Computed values

In the lab, CsCrCl3 (P63mc) shows a volume of 28.38 Å³/atom (diffraction). Within DFT-PBEsol, beta-CsCrCl₃ (remark: not the ground state) is found to have a volume of 27.0 Å³ per atom.
Within DFT-PBEsol, Cs4Ag3AuO4 [Fmm2] is found to have a volume of 26.2 Å³ per atom.
In the lab, Ge2N2O (Cmc21) shows a volume of 13.68 Å³/atom (diffraction). Ge₂N₂O [#36] was studied in PET-OMAD-S (machine-learned potential), where its volume equals 13.8 Å³ per atom.
Within PBE+D3(BJ), Sb4S5Se [Cm] is found to have a volume of 24.1 Å³ per atom.
Within DFT-PBEsol, AlGaAs2 [Cm] is found to have a volume of 22.8 Å³ per atom.
As measured, TiO2 (P42/mnm) has a volume of 10.39 Å³/atom (diffraction). rutile TiO2 [P42/mnm] was studied in DFT (LDA), where its volume equals 10.1 Å³ per atom.
CaCdZn₂O₄ [#38] was studied in DFT-PBEsol, where its volume equals 14.8 Å³ per atom.
Within DFT-r2SCAN, SnSiGe₂O₈ [#71] is found to have a volume of 9.6 Å³ per atom.